GGA-PBE run on monoclinic Ir-Al compound IrAl5 [C2/m] finished: computed energy gap = 0.00 eV
r²SCAN run on HfTi2Nb3C5N [Cm], +4.5% shear strain between [001] and [010] finished: computed energy gap = 0.00 eV
GGA-PBE run on trigonal ordered PbSe0.5Te0.5 [P3m1], cell parameters taken from Hg2SeTe finished: average distance from each atom to its closest neighbor = 2.958 angstrom, average distance from the Pb site to its 4 nearest neighbors = 3.105 angstrom
GGA-PBEsol run on trigonal CdZn3S3Se [P3m1], (0001) biaxial strain, ε = +3% finished: E(ε) − E(0) = 13.96 meV per atom, ⟨σ∥⟩ (tension positive) = 3.534 GPa
GGA-PBEsol run on trigonal lanthanum yttrium scandium oxide (La2YScO6) [P3m1] finished: formation enthalpy = -3.49 eV per atom
GGA-PBE run on orthorhombic ordered Sc0.5Al0.5N [Pna2_1] finished: mean atomic volume = 12.4 Å^3/atom
MACE-MPA-0 (machine-learned potential) run on rhombohedral molybdenum cobalt germanide (MoCo3Ge4) [R3] (remark: without LO-TO splitting) finished: ω_max(Γ) = 269 1/cm
LDA run on PtS2 [P-3m1], -1.6% uniaxial strain along [1-100] finished: E(ε) − E(0) = 2.378 meV per atom, uniaxial normal stress (compression negative) = -2.759 GPa
PBE+D3(BJ) run on trigonal ordered Ta0.5Nb0.5O2 [P-3m1] finished: mean atomic volume = 12.6 Å^3/atom
GGA-PBEsol run on monoclinic ordered Cd0.25Hg0.75Te [Cm] finished: formation enthalpy = -0.18 eV per atom
PET-OMAD-S (machine-learned potential) run on orthorhombic ordered W0.5Mo0.5 [Cmmm], (010) biaxial strain, ε = -0.75% (remark: without LO-TO splitting) finished: ω_max(Γ) = 244 1/cm
WC run on tetragonal magnesium cadmium zinc oxide (Mg2CdZnO4) [P4mm] finished: directionally averaged hole effective mass (harmonic mean) = 0.718 m_0
GGA-PBE run on cubic perovskite PbSnO3 finished: crystal density = 8.854 g cm⁻³, average distance from each atom to its closest neighbor = 2.233 angstrom, cell parameter a = 4.124 angstrom, average distance from the Sn site to its 6 nearest neighbors = 2.062 angstrom; vs experimental value: PbSnO3 (phase not stated): density 8.1 g/cm³
LDA run on monoclinic Sn2HfGeSi2N8 [Pm], (001) biaxial strain, ε = +1.6% finished: mean atomic volume = 13.6 Å^3/atom
PBE+D3(BJ) run on HfZrCl8 [P2], +3% biaxial strain in the (001) plane (remark: doubtful) finished: directionally averaged hole effective mass (harmonic mean) = 2.268 m_0
r²SCAN run on ZrSiO4 [F-43m], at 5 GPa (remark: doubtful) finished: directionally averaged hole effective mass (harmonic mean) = 2.123 m_0
GGA-PBEsol run on tetragonal lithium copper bromide (LiCuBr2) [P4/mmm] finished: formation enthalpy = -0.93 eV per atom
rev-vdW-DF2 run on double perovskite Sr2AlTaO6 [Fm-3m] finished: computed minimum direct energy gap = 3.627 eV
SevenNet-0+D3(BJ) (machine-learned potential) run on cubic calcium fluoride (CaF2) [Fm-3m], (001) biaxial strain, ε = -1% (remark: without LO-TO splitting) finished: ω_max(Γ) = 313 1/cm; vs experimental value: unstrained CaF2 (fluorite, Fm-3m): highest zone-centre phonon 320 cm⁻¹ (Raman spectroscopy)
PET-OMAD-S (machine-learned potential) run on tetragonal PbTiO3 [P4mm], uniaxial [100] strain of +3% (remark: doubtful: the cells may differ in a second way, such as a distortion that only some of them made, so their differences needn't come from the stated change) finished: mean atomic volume = 12.4 Å^3/atom; vs experimental value: unstrained PbTiO3 (P4mm): volume 12.68 Å³/atom (298 K, diffraction)
GGA-PBEsol run on monoclinic V2W3C2N3 [Pm], (001) biaxial strain, ε = -3% finished: electronic DOS in a window of about ±0.2 eV centered on the Fermi energy = 0.168 states/eV per atom
SevenNet-l3i5 (machine-learned potential) run on orthorhombic Ta2NbPS10 [Pmm2] finished: minimum optical phonon frequency ω_min at the Γ point (imaginary modes negative) = -318.3 1/cm
rVV10 run on hexagonal ordered Mo0.5W0.5S2 [P-6m2] finished: crystal density = 6.081 g cm⁻³, average distance from each atom to its closest neighbor = 2.438 angstrom, cell parameter a = 3.214 angstrom, cell length c = 12.45 angstrom, average distance from the S site to its 3 nearest neighbors = 2.438 angstrom
HSE06@PBE run on trigonal Na6S5O [P31m] finished: computed minimum direct energy gap = 2.543 eV